CaRu₂BSi₂ (space group P4/mmm) by HSEsol → density of states within about 0.2 eV of the Fermi energy 0.253 states/eV per atom
CaMnO3 (space group Pm-3m) by r2SCAN+rVV10 (remark: not the ground state) → formation energy -2.64 eV per atom; vs lab value: CaMnO3 (Pnma): formation enthalpy = -1238 kJ/mol (powder)